SrB$_4$O$_7$ (space group Pmn2$_1$) by vdW-DF3-opt2 => volume 8 Å³ per atom; vs measured: volume 8.37 Å³/atom (diffraction)
CrB-type NbB by r²SCAN+rVV10 => volume 11 Å³ per atom; vs measured: volume 11.39 Å³/atom (diffraction)
Bi$_7$O$_5$F$_{11}$ (space group C2) by revPBE+D3 => volume 15 Å³ per atom; vs measured: volume 14.85 Å³/atom (293 K, diffraction)
YCu$_2$ (space group Imma) by r²SCANh => volume 18 Å³ per atom; vs measured: volume 18.07 Å³/atom (diffraction)
SnF$_4$ (space group I4/mmm) by revPBE (remark: it relaxed far from the starting structure) => volume 21 Å³ per atom; vs measured: volume 13.01 Å³/atom (diffraction)
Nd3Te4 (space group I-43d) by PBE => volume 31 Å³ per atom; vs measured: volume 29.95 Å³/atom (diffraction)
Na$_3$MoO$_4$Cl (space group P4/nmm) by r2SCAN => volume 16 Å³ per atom; vs measured: volume 16.66 Å³/atom (296 K, diffraction)
zircon-type LuVO$_4$ (space group I4$_1$/amd) by revPBE => volume 13 Å³ per atom; vs measured: volume 12.80 Å³/atom (298 K, diffraction)
MgO (space group Fm-3m) by PET-OMATPES (a learned potential that was trained on r²SCAN), at its own relaxed structure and not DFT's => volume 9 Å³ per atom; vs measured: volume 9.33 Å³/atom (298 K, diffraction)
α-quartz GeO2 (space group P3121) by HSE06 => volume 14 Å³ per atom; vs measured: volume 13.53 Å³/atom (diffraction)
Tl-2212 (Tl$_2$Ba$_2$CaCu$_2$O$_8$) by BEEF-vdW => volume 16 Å³ per atom; vs measured: volume 14.52 Å³/atom (diffraction)
RbAuCl$_4$ (space group C2/c) by PBEsol => volume 29 Å³ per atom; vs measured: volume 29.33 Å³/atom (diffraction)